First-principles data

PtCo6Ge4 in P3m1, trigonal, (0001) in-plane biaxial strain of +1.5%
functional: LDA
DOS near EF (about ±0.4 eV): 1.169 states/eV per atom
spin polarization near the Fermi level: -31.20 %
max. atomic spin moment ms: 1.242 Bohr magnetons

Y4ScSb5 in I4/m
functional: MACE-MPA-0 (machine-learned potential)
shear modulus (VRH average): 35.81 GPa
VRH Young's modulus: 89.38 GPa
elastic tensor component C11: 127.9 GPa
elastic tensor component C12: 31.82 GPa
elastic tensor component C13: 18.49 GPa
elastic tensor component C33: 138.8 GPa

TiWS4 in P-6m2, hexagonal
functional: GFN1-xTB (tight binding)
remark: doubtful: it relaxed to a cell whose proportions differ from the given one's by over 8%
DOS near EF (about ±0.2 eV): 0.691 states/eV per atom
shear modulus (VRH average): 23.33 GPa
VRH Young's modulus: 61.95 GPa
elastic tensor component C11: 167.1 GPa
elastic tensor component C12: 47.27 GPa
elastic tensor component C13: 17.18 GPa

Pb2SeTe in Fd-3m, cubic
functional: GFN1-xTB (tight binding)
total energy with respect to the P4/mmm-ordered phase: -55.48 meV per atom

InCd2LiSe4 in I-42m, tetragonal, (001) in-plane biaxial strain of +1.5%
functional: vdW-DF
electron effective mass m*: 0.15 mₑ

CsCl-type lead telluride, 3 GPa
functional: BEEF-vdW
volume: 30.8 Å³/atom
experiment: PbTe (Fm-3m) at ambient pressure: volume 33.73 Å³/atom (diffraction)

Fe3Cr5Mn3Si5 in R3m, rhombohedral, (0001) in-plane biaxial strain of +3%
functional: r²SCAN
remark: doubtful: the cells may be in different spin or electronic states, so their differences needn't come from the stated change
DOS near EF (about ±0.4 eV): 0.588 states/eV per atom

Bi2RaO6 in P-31m, trigonal
functional: r²SCAN
volume: 18.2 Å³/atom

La4GeP2Se in P2/m, monoclinic
functional: vdW-DF-C09
DOS near EF (about ±0.4 eV): 0.331 states/eV per atom

RaLi2GeSe4 in I-42m, tetragonal
functional: HSE06
volume: 26.7 Å³/atom

W5Mo3 in P4/mmm
functional: AM05
volume: 15.5 Å³/atom

ZnMg3STe3 in R3m, rhombohedral
functional: HSE06
bulk modulus K: 44 GPa

Ti6NiAl in Pm-3
functional: LDA
DOS near EF (about ±0.2 eV): 1.372 states/eV per atom

Al7CoTa2Ti2 in Imm2, orthorhombic, -1.5% (001) biaxial strain, out-of-plane dimension fixed
functional: PBEsol
average distance from each atom to its closest neighbor: 2.665 angstrom
smallest first-neighbour distance of cobalt: 2.567 angstrom
maximum distance from Co to its first-shell neighbors: 2.739 angstrom

PtMn3Nb2 in P6_3/mmc, hexagonal
functional: PBEsol
volume: 13.5 Å³/atom

TiTaCr2N4 in Pmm2, at 4.5 GPa
functional: HSE06
remark: doubtful
max. atomic spin moment ms: 2.662 Bohr magnetons

NiV7 in I4/mmm, tetragonal
functional: MACE-MPA-0 (machine-learned potential)
volume: 13.0 Å³/atom

InGaO3 in P2/m, monoclinic
functional: SCAN0
theoretical lowest direct band-gap energy E_dir: 3.286 eV
experiment: InGaO3 (β-Ga2O3 type, C2/m): band gap 3.3 eV (approximate)

Sn2ZrS4Se2 in Cm, monoclinic
functional: HSE06+D3
theoretical band gap Eg: 1.21 eV

Cu3Ti2 in I4/mmm, tetragonal
functional: HISS
DOS near EF (about ±0.2 eV): 0.375 states/eV per atom
spin polarization near the Fermi level: -9.96 %
max. atomic spin moment ms: 0.798 Bohr magnetons

InHfTi2N4 in P2/m
functional: PBEsol
theoretical band gap Eg: 0.00 eV

barium aluminum niobate (Ba2AlNbO6) in Fm-3m, cubic, (111) in-plane biaxial strain of +1%
functional: HSE06
volume: 12.7 Å³/atom

Sc4PAsBi2 in Imma, orthorhombic, ordered C2/m structure with 46% unlike-atom pairs
functional: r²SCAN
total energy minus that of the P2/m configuration in which 46% of pairs are unlike: 4.718 meV per atom

B6Bi in R-3m, rhombohedral
functional: PBEsol
Debye temperature derived from elastic moduli: 667.8 K